Crystal & Symmetry & Case & Method & Remark & Result & measured \\
\hline
Sr-Zr-Fe compound SrZrFe$_4$ & F$\bar{4}$3m & external pressure of 4 GPa & DFT (PBE) & - & mean atomic volume 16 Å3/atom & - \\
SnPtS$_4$ (tin platinum sulfide) & P$\bar{3}$m1 & under biaxial strain of +2% in the (0001) plane, other dimensions fixed & r2SCAN+rVV10 & - & effective mass of electrons 0.46 m_e & - \\
Ru-Ir-Co compound RuIrCo & P3m1 & external pressure of 3 GPa & SevenNet-0 (machine-learned potential) & - & mean atomic volume 13 Å3/atom & - \\
Nb$_2$CP & P6$_3$/mmc & - & AM05 & - & near-Fermi-level density of states (DOS, window half-width ≈ 0.2 eV) 0.322 states/eV per atom & - \\
MgGeSi$_2$O$_7$ & C2 & same cell size and shape as MgSnSi$_2$O$_7$ & DFT (PBEsol) & - & calculated bandgap 2.6 eV & - \\
Ti3Mo3Al4 & Amm2 & - & DFT-LDA & - & calculated bandgap 0.0 eV & - \\
BVSi2 & R3m & at 2 GPa & DFT (PBE) & - & near-Fermi-level density of states (DOS, window half-width ≈ 0.2 eV) 0.447 states/eV per atom; avg. Fermi velocity v$_F$ 4.647 10⁵ m/s & - \\
Ta$_3$WS$_8$ (tantalum tungsten sulfide) & Imm2 & biaxial ε$_∥$ = +2.4%, (010) plane & DFT-LDA & - & mean atomic volume 18 Å3/atom & - \\
Ga$_3$AlO$_6$ (gallium aluminum oxide) & R3 & biaxial ε$_∥$ = -3%, (0001) plane & PET-OMAD-S (machine-learned potential) & - & mean atomic volume 9 Å3/atom & - \\
KLaTi$_2$O$_6$ (potassium lanthanum titanium oxide) & Pmm2 & shear strain of +1.8% between the [001] and [010] directions & DFT (PBEsol) & doubtful & hole effective mass (harmonic mean over directions) 1.418 m_e & - \\
VHfTaC$_3$ (vanadium hafnium tantalum carbide) & P$\bar{3}$m1 & P$\bar{3}$m1-ordered, unlike-pair fraction 33% & DFT (PBE) & - & near-Fermi-level density of states (DOS, window half-width ≈ 0.4 eV) 0.344 states/eV per atom & - \\
NaVO2S & P4/mmm & - & DFT (PBE) & doubtful & near-Fermi-level density of states (DOS, window half-width ≈ 0.2 eV) 0.115 states/eV per atom & - \\
ZrSn3S8 & - & sheet, +1.2% biaxial strain in its plane & hybrid DFT (HSE06) & - & electron affinity (EA) 5.7 eV & - \\
KNbWO6 & Imma & - & MACE-MPA-0+D3(BJ) (machine-learned potential) & - & B$_0$ 101 GPa & - \\
Cs$_6$OBr$_4$ & R$\bar{3}$c & - & DFT (r2SCAN) & - & ΔE$_f$ -1.9 eV/atom & - \\
Cu3GeTe & Pmmm & - & DFT (PBE) & - & near-Fermi-level density of states (DOS, window half-width ≈ 0.2 eV) 0.570 states/eV per atom & - \\
Co-Rh-Al compound CoRhAl & P3m1 & - & SevenNet-0 (machine-learned potential) & - & B$_0$ 165 GPa & - \\
Pt-Fe-Co compound Pt$_3$Fe$_3$Co$_2$ & P$\bar{4}$m2 & - & DFT (r2SCAN) & doubtful: it includes the strain energy of another functional's geometry & ΔE$_f$ -0.2 eV/atom & - \\
FeZr$_2$Se$_2$S$_2$ & Cm & biaxial ε$_∥$ = -0.5%, (001) plane & DFT (PBE) & - & total magnetic moment per atom 0.3 μB/atom & - \\
WMoTe$_4$ (tungsten molybdenum telluride) & P$\bar{6}$m2 & uniaxial strain ε = -1.6% along [1$\bar{1}$00] & rVV10 & - & mean atomic volume 26 Å3/atom & - \\
TiTe & F-43m & - & DFT (PBE) & - & ΔE$_f$ -0.2 eV/atom & - \\
BaK$_3$Se$_2$Br & P4/mmm & - & rev-vdW-DF2 & - & single-crystal elastic constant C13 3.50 GPa; single-crystal elastic constant C33 54.05 GPa; single-crystal elastic constant C44 5.21 GPa; Voigt-Reuss-Hill Poisson ratio ν$_{VRH}$ 0.270; longitudinal wave speed c$_L$ in a polycrystal 3.453 km s⁻¹; S-wave velocity of the polycrystalline material 1.939 km s⁻¹ & - \\
In$_2$PAs & P$\bar{4}$m2 & - & DFT-LDA & - & lowest optical phonon frequency at Γ (imaginary shown as negative) 57.01 cm^-1 & - \\
PdBrI & R3m & - & DFT (PBE) & doubtful: it includes the strain energy of another functional's geometry & ΔE$_f$ -0.2 eV/atom & - \\
vacancy-ordered double perovskite PdCs$_2$Br$_6$ & Fm$\bar{3}$m & - & PET-OMAD-S (machine-learned potential) & - & lowest optical phonon frequency at Γ (imaginary shown as negative) 42.28 cm^-1 & - \\
tetragonal BaTiO3 & P4mm & - & GW (G0W0@LDA) & - & calculated bandgap 3.4 eV & band gap 3.26 eV (tetragonal, 298 K) \\
hexagonal ZnSe & - & biaxial ε$_∥$ = -2.4%, (10$\bar{1}$0) plane & PET-OMAD-S (machine-learned potential) & - & mean atomic volume 22 Å3/atom & unstrained ZnSe (P63mc): volume 22.39 Å³/atom (diffraction) \\
ZrCo$_3$B$_2$ (zirconium cobalt boride) & P6/mmm & same cell size and shape as GdCo$_3$B$_2$ & DFT (PBEsol) & - & mean nearest-neighbor separation 2.198 Å; average distance from the Zr site to its 20 nearest neighbors 2.895 Å & - \\
MgZn4O5 & R3m & +1% biaxial strain in the (0001) plane & DFT (PBEsol) & - & strain along the (0001) plane normal -0.821 % & - \\
MgZn$_2$O$_3$ (magnesium zinc oxide) & Imm2 & biaxial ε$_∥$ = +2%, (001) plane & WC & - & calculated direct gap E$_g$,dir 1.334 eV & MgZn2O3 (alloy, P63mc): band gap 3.99 eV (film, optical transmission) \\
rutile VO2 & P42/mnm & - & DFT (r2SCAN) & - & mean atomic volume 10 Å3/atom & volume 9.77 Å³/atom (diffraction) \\
LiInTe$_2$ (lithium indium telluride) & P3m1 & biaxial ε$_∥$ = +2.25%, (0001) plane & DFT (PBEsol) & without LO-TO splitting & top zone-centre optical mode 347 cm^-1 & - \\